When In2Te5 (Cc) is calculated with HSE06+D3, the magnetization M is 0.00 μ_B/atom.
When BeLi2O4Si (I-4) is calculated with HSE06, the calculated direct gap E_g^dir is 8.47 eV.
We ran r2SCAN on Au2Mg (112) (I4/mmm) and found that its work function Φ is 4.20 eV.
We ran r2SCAN on La27MgIr17 (P1) (remark: the magnetic order is undecided) and found that its largest atomic magnetic moment is 0.03 Bohr magnetons, its magnetisation μ_0M is 0.01 T and its Fermi-level spin polarization magnitude is 5 %.
We ran r2SCAN on AlFeMn (Pnma) and found that its shear elastic modulus is 72 GPa and its Young modulus is 181 GPa.
We ran vdW-DF3-opt2 on CsSbCl4 (P-1) and found that its magnetization M is 0.00 μ_B/atom.
When NOZr6 (R-3) is calculated with r2SCAN, the bulk modulus B_0 is 139 GPa.
When Dy2GaSi (P21/m) is calculated with r2SCAN, the atomic volume is 22.6 A^3/atom.
We ran HSEsol on Ag15Al16NaSe24Te8 (P1) and found that its calculated E_gap with SO coupling is 2.08 eV, its ρ_calc is 5.08 g/cm³ and its energy relative to competing phases is 17 meV atom⁻¹.
We ran HISS on ordered CdTe0.2Se0.8 (P3m1) and found that its calculated bandgap energy E_g from HISS is 1.18 eV and its offset of the lowest direct gap above the band gap calculated with HISS is 0.00 eV. In the lab, CdTe0.2Se0.8 (alloy, P63mc) shows a band gap of 1.56 eV (film, optical absorption).
We ran DD-RSH-CAM with spin-orbit coupling on SnGe4O9 (C2) and found that its calculated bandgap is 5.82 eV.
When the (20-21) surface of β-Mg3As2 (P-3m1) is calculated with r2SCAN+rVV10, the surface energy is 0.82 J m⁻².